First-principles data

rock-salt PbSe (Fm-3m) by HSE06 hybrid DFT => cell length a 6.167 Å; vs measured: a = 6.12 Å (rock-salt, 300 K)
trigonal lead germanate (Pb5Ge3O11) (#143) by B3LYP => E_form -1.54 eV/atom
Pt2B (P63/mmc) by HSEsol => E_form -0.26 eV/atom
tetragonal InPS4 (#82) by BEEF-vdW => E_form -0.39 eV/atom
trigonal manganese bromide (MnBr2) (#164) by PBE+D3 (remark: D3 may have made this false) => E_form -0.83 eV/atom; vs measured: formation enthalpy -92 kcal/mol (298 K, from Mn(s) and liquid Br2, evaluated from literature data)
orthorhombic cobalt monoboride (CoB) (#62) by PBE0 => total magnetic moment per atom 0.00 μB/atom
tetragonal TlSe (I4/mcm) by vdW-DF3-opt2 => cell length a 8.024 Å, cell length c 7.058 Å; vs measured: a = 8.02, c = 7 Å (TlSe type, normal conditions)
trigonal CsTa3O6(SeO3)2 (#164) by DFT (PBE) => V/N 16.6 Å^3/atom; vs measured: volume 15.47 Å³/atom (293 K, diffraction)
spinel zinc thiochromite by revTPSS => bulk elastic modulus 91 GPa; vs measured: bulk modulus 96 GPa (300 K, synchrotron powder XRD in a diamond anvil cell with helium)
CdIn2S4 (Fd-3m) by HSE06 hybrid DFT => calculated band-gap energy 2.27 eV; vs measured: band gap 2.28 eV (300 K, indirect, absorption)
CoSb3 (Im-3) by MS2 => bulk elastic modulus 93 GPa; vs measured: bulk modulus 81 GPa (skutterudite)
CdI2-type VCl2 (P-3m1) by r2SCAN+D4 (remark: in its own antiferromagnetic order) => total magnetic moment per atom 0.00 μB/atom
tetragonal gadolinium lithium fluoride (LiGdF4) (#88) by vdW-DF3-opt2 => bulk elastic modulus 81 GPa; vs measured: bulk modulus 76 GPa (Birch-Murnaghan fit)
Tl2SnS3 (C2/m) by rVV10 => V/N 28.1 Å^3/atom; vs measured: volume 27.15 Å³/atom (diffraction)
orthorhombic Pd2Al (#62) by LAK => V/N 15.2 Å^3/atom
NiPS3 (C2/m) by B3LYP (remark: it relaxed far from the starting structure) => site-resolved spin magnetic moment of Ni 1.52 μ_B; vs measured: ordered moment 1.05 μB (for Ni, by neutron diffraction)